- La2 Ni7 [R-3m]: DFT (r2SCAN) D(E) averaged from about 0.4 eV below to about 0.4 eV above E_F 0.800 states/eV per atom, degree of spin polarisation around E_F -31.85 %, maximum spin magnetic moment on a single atom 0.449 μ_B [measured: La2 Ni7 (hexagonal Ce2Ni7 type, P63/mmc): ordered moment 0.08 μB (powder, for Ni, magnetization curves)]
- HfZr3C4 [R-3m]: DFT-PBEsol D(E) averaged from about 0.4 eV below to about 0.4 eV above E_F 0.159 states/eV per atom
- Fe1 Ga2 Mn1 Pt4 [P4/mmm], substitutional osmium on the iron site, 1 of 4 replaced: r2SCAN+rVV10 D(E) averaged from about 0.4 eV below to about 0.4 eV above E_F 0.388 states/eV per atom, degree of spin polarisation around E_F -19.59 %, total magnetization of the cell 30.17 μ_B, maximum spin magnetic moment on a single atom 4.089 μ_B
- Ge3 Nb3 Ti2 [P63/mcm], substitutional zirconium on the titanium site, 1 of 8 replaced: DFT (r2SCAN) D(E) averaged from about 0.4 eV below to about 0.4 eV above E_F 0.834 states/eV per atom
- C7 Mo1 Nb4 Ta2 [R-3m], substitutional boron on the carbon site (site 2 of 4), with 4.76% boron: DFT (LDA) D(E) averaged from about 0.4 eV below to about 0.4 eV above E_F 0.393 states/eV per atom
- L10 NbIr, substitutional scandium on the niobium site, 1 of 16 replaced: DFT (r2SCAN) D(E) averaged from about 0.4 eV below to about 0.4 eV above E_F 0.795 states/eV per atom
- La2O3-type U2N3, substitutional zirconium on the uranium site, 1 of 12 replaced: DFT-PBEsol D(E) averaged from about 0.4 eV below to about 0.4 eV above E_F 1.207 states/eV per atom, degree of spin polarisation around E_F 57.95 %, total magnetization of the cell 15.92 μ_B, maximum spin magnetic moment on a single atom 1.105 μ_B
- Ba1 Mg2 Si2 Sr1 [P4mm]: DFT-PBEsol D(E) averaged from about 0.4 eV below to about 0.4 eV above E_F 0.169 states/eV per atom
- Ga3 Mg10 Zn3 [P-62m]: DFT (r2SCAN) D(E) averaged from about 0.4 eV below to about 0.4 eV above E_F 0.338 states/eV per atom
- Ca1 Ir1 O3 [P6322], substitutional antimony on the iridium site, 1 of 6 replaced: r2SCAN+rVV10 D(E) averaged from about 0.4 eV below to about 0.4 eV above E_F 0.381 states/eV per atom
- Al7 Co1 Ni3 Rh3 [P1]: DFT-PBEsol D(E) averaged from about 0.4 eV below to about 0.4 eV above E_F 0.507 states/eV per atom
- Pd1 Pt2 Rh1 Sc4 [R-3m], substitutional zinc on the platinum site, 1 of 8 replaced: DFT-PBEsol D(E) averaged from about 0.4 eV below to about 0.4 eV above E_F 0.603 states/eV per atom
- InGa2S4 [Pm]: r2SCAN+D3(BJ) D(E) averaged from about 0.4 eV below to about 0.4 eV above E_F 0.156 states/eV per atom, ΔE_mix vs. R-3m In3S4 and R-3m Ga3S4 12.33 meV/atom
- Al7 La4 Ni1 Pd6 Pt2 [C2], small pair separation: DFT (r2SCAN) D(E) averaged from about 0.4 eV below to about 0.4 eV above E_F 0.660 states/eV per atom, pair interaction energy E_int (negative values indicate attraction) -0.064 eV
- Ga2 Ni3 Y1 [P6/mmm], substitutional calcium on the yttrium site (6-fold site), 1 of 6 replaced: r2SCAN+rVV10 D(E) averaged from about 0.4 eV below to about 0.4 eV above E_F 0.505 states/eV per atom
- As2 Cd4 Cs2 K1 Rb1 Sb2 [P1]: vdW-DF2 D(E) averaged from about 0.4 eV below to about 0.4 eV above E_F 0.111 states/eV per atom
- Ba3 Pt4 Zn7 [P-1], neutral zinc self-interstitial, 28-atom supercell: DFT (LDA) D(E) averaged from about 0.4 eV below to about 0.4 eV above E_F 0.425 states/eV per atom
- SrCo4O8 [R-3m], neutral Co interstitial, 26-atom cell: DFT-PBEsol (remark: doubtful: the cell isn't fully relaxed) D(E) averaged from about 0.4 eV below to about 0.4 eV above E_F 0.688 states/eV per atom, degree of spin polarisation around E_F 17.10 %, total magnetization of the cell 1.049 μ_B, maximum spin magnetic moment on a single atom 2.142 μ_B
- MnPd14Au [P4/mmm], Ni substituting for Pd (site 3 of 5), 1 in 28: DFT (r2SCAN) D(E) averaged from about 0.4 eV below to about 0.4 eV above E_F 1.123 states/eV per atom, degree of spin polarisation around E_F -24.56 %, total magnetization of the cell 18.12 μ_B, maximum spin magnetic moment on a single atom 4.328 μ_B
- AuBe5-type UPt5, substitutional gold on the platinum site (6-fold site), with 20% gold: BEEF-vdW D(E) averaged from about 0.4 eV below to about 0.4 eV above E_F 1.286 states/eV per atom, degree of spin polarisation around E_F 70.98 %, total magnetization of the cell 1.363 μ_B, maximum spin magnetic moment on a single atom 1.667 μ_B
- Au2 Mo1 Ni1 [P4mm], neutral molybdenum monovacancy, 32-atom supercell: hybrid DFT (HSE06) D(E) averaged from about 0.4 eV below to about 0.4 eV above E_F 0.507 states/eV per atom
- Ag6 In1 Sb1 [P-6m2], substitutional magnesium on the silver site (site 1 of 2), 1 of 18 replaced: DFT-PBEsol D(E) averaged from about 0.4 eV below to about 0.4 eV above E_F 0.296 states/eV per atom
- Ti3AlN2 [P63/mmc], Mn substituting for Ti (6-fold site), 1 in 24: hybrid DFT (HSE06) D(E) averaged from about 0.4 eV below to about 0.4 eV above E_F 0.321 states/eV per atom, degree of spin polarisation around E_F -5.53 %, total magnetization of the cell 3.503 μ_B, maximum spin magnetic moment on a single atom 4.008 μ_B
- Ga1 Mg2 [R32], neutral boron interstitial, 24-atom supercell: hybrid DFT (HSE06) D(E) averaged from about 0.4 eV below to about 0.4 eV above E_F 0.324 states/eV per atom